r²SCAN+rVV10 predicts that cubic Sr2Br3Cl (space group Pn-3m, #224) has a formation energy of -2.52 eV/atom.
r²SCAN gives half-Heusler TaPtGa a magnetic moment of 0.00 μB/atom.
r²SCAN gives La2ZnO4 (space group I4/mmm) a density of 6.60 g/cm³, an energy above competing phases of 68 meV/atom and a cohesive energy of 5.98 eV/atom.
Our DFT code (r²SCAN) predicts that a crystal of BP with beryllium doping of 10^18 per cm³, thermally annealed at 700 °C following 900 °C growth at anion share 0.5 under hydrogen at 10^−1 bar (remark: in holes, at the solubility limit) has a log10 of the doping limit per cm³ of 18.38.
r²SCAN+rVV10 gives triclinic CsLi4Pb2Cl13 (space group P1, #1) a volume of 24.6 Å³/atom.
VASP (LDA) gives the Hg primary knock-on atom in InAs strained by +1.5% a displacement threshold of 5.91 eV, a least electron energy that displaces of 391 keV, a barrier against return of 0.237 eV and a pair's relaxation volume of -11.3 Å³.
r²SCAN+rVV10 predicts that the V_Cd⁰ defect in tetragonal CdBeSiSe4 (space group I-4, #82) has a change of the net moment by a vacancy of 2 μB.
r²SCAN predicts that HfO2: monoclinic HfO2 with 2 F and 1 N added, and 2 O removed, in charge state −1, structure d5bdb6 has an energy from the start of -1.10 eV.
PBE gives cubic Ca3AuN(211) surface (space group Pm-3m, #221) a work function of 2.50 eV.
r²SCAN+rVV10 predicts that triclinic PbGeS2(101) surface (space group P-1, #2) has a surface energy of 0.35 J/m2.
r²SCAN gives Zr4Cu7Ga4 (space group P-43m) a magnetic moment of 0.00 μB/atom.
r²SCAN gives monoclinic Ca3H2CO4 (space group C2, #5) a calculated band gap of 4.09 eV.
r²SCAN gives tetragonal Mo5Sn (space group P4/nmm, #129) a volume of 17.3 Å³/atom.
r²SCAN gives wurtzite magnesium selenide (space group P63mc, #186) a volume of 26.3 Å³/atom.
an optimally tuned hybrid (PBE-based) gives rhombohedral RbLuS2 (space group R-3m, #166) a tuned share of exact exchange at short range of 31.8 % and a spread of the Wannier function that it's tuned on of 2.30 Å².
r²SCAN predicts that rhombohedral yttrium borate (YBO3) (space group R-3c, #167) has a magnetic moment of 0.00 μB/atom.
In the lab, RbF (Fm-3m) shows a density of 3.8665 g/cm³ (NaCl structure) and a cohesive energy of 3.54 eV per atom (NaCl structure). r²SCAN gives rock salt rubidium fluoride a density of 3.88 g/cm³, an energy above competing phases of -527 meV/atom and a cohesive energy of 3.68 eV/atom.
In experiments on YbPd (Pm-3m), the formation enthalpy is -132 kJ/mol (Knudsen effusion mass loss and mass spectrometry). r²SCAN+rVV10 predicts that CsCl-type YbPd has a formation energy of -0.83 eV/atom.
Our DFT code (r²SCAN) predicts that GaSb, doped with 10^19.75 cm⁻³ Be, grown at 700 °C with anion share 0.95 and 10^−0.5 bar of hydrogen, annealed at 550 °C has a log10 of the holes per cm³ of 19.75, a log10 of the compensating charge per cm³ of 15.35, a log10 of the solubility per cm³ of 20.67 and a supersaturation of -0.564 eV.
r²SCAN predicts that BaCu5Se4 (space group I-4) has a volume of 19.6 Å³/atom.
r²SCAN gives trigonal LaAl2Si2 (space group P-3m1, #164) a magnetic moment of 0.00 μB/atom.
r²SCAN gives TlBi2CuS4 (space group R3m) a formation energy of -0.40 eV/atom.
Our DFT code (PBEsol) predicts that SiO2: α-quartz with 1 O and 1 P added, and 1 Si removed, in charge state +1, structure b51e67 has an energy from the start of -2.10 eV.
VASP (PBEsol, Makov-Payne) gives the Sn dopant in Al36Ga10B2N48 under an applied strain of +1% a (+/−) depth of -0.0837 eV and an optical ionisation energy of 0.886 eV.
Our DFT code (PBEsol) predicts that Si: silicon with 1 B added and 2 Si removed, structure c6f3a9 has an energy from the start of -2.93 eV.
PBE gives the (111) surface of YCu (space group Pm-3m) a work function of 2.97 eV.
PBEsol against the same mixture gives orthorhombic BeUO4 (space group Cmcm, #63) (compare: mixture) an energy in PBEsol above the mixture of its competing phases of 63 meV per atom.
r²SCAN predicts that rhombohedral Rh3In6Sn (space group R-3m, #166) has a density of 8.91 g/cm³, an energy above competing phases of 20 meV/atom, a cohesive energy of 3.80 eV/atom and a states at Fermi level of 0.38 per eV per atom.
r²SCAN+rVV10 predicts that rhombohedral CuTi2TaS6(0001) surface (space group R-3, #148) has a surface energy of 0.52 J/m2.
r²SCAN gives rhombohedral Ba4Pd9Ag4H2 (space group R-3m, #166) (spin-restricted) a calculated band gap of 0.00 eV.
r²SCAN gives orthorhombic KLuTiO4 (space group Pnma, #62) a calculated least direct gap of 4.84 eV.
r²SCAN+D4 predicts that hexagonal zirconium disulfide (ZrS2) (space group P63mc, #186) has a volume of 23.5 Å³/atom.